Simulation summary

Crystal  Symmetry  Theory  Result  expt.
tetratitanium heptaoxide  P1̄, triclinic  DFT-r2SCAN  average volume per atom 10.6 Å^3/atom  volume = 10.56 Å³/atom (diffraction)
Ba₄B₁₁O₂₀F  Cmc2₁, orthorhombic  PBE+D3  average volume per atom 12.2 Å^3/atom  volume = 12.04 Å³/atom (296 K, diffraction)
zinc-blende aluminum monophosphide  F4̄3m, cubic  r2SCAN0  ΔE_f -0.80 eV/atom  formation enthalpy = -164.5 kJ/mol, or -0.8525 eV/atom (298 K, relative to white phosphorus)
PGO  P3, trigonal  optB88-vdW  ΔE_f -1.58 eV/atom  -
stannite CZGeSe  I4̄2m, tetragonal  BLYP  ΔE_f -0.40 eV/atom  -
rock-salt NaCl  -  LAK  ΔE_f -2.19 eV/atom  formation enthalpy = -411 kJ/mol, or -2.13 eV/atom (298 K, bomb calorimetry)
protonated trititanate  C2/m, monoclinic  r2SCAN+rVV10  a-axis lattice constant 15.793 angstrom; lattice parameter b 3.724 angstrom; lattice parameter c 9.412 angstrom; unit cell parameter beta 98.29 deg  -
Mo₃Zn₂O₈  P6₃mc, hexagonal  vdW-DF3-opt2  average volume per atom 11.1 Å^3/atom  volume = 11.00 Å³/atom (18 K, diffraction)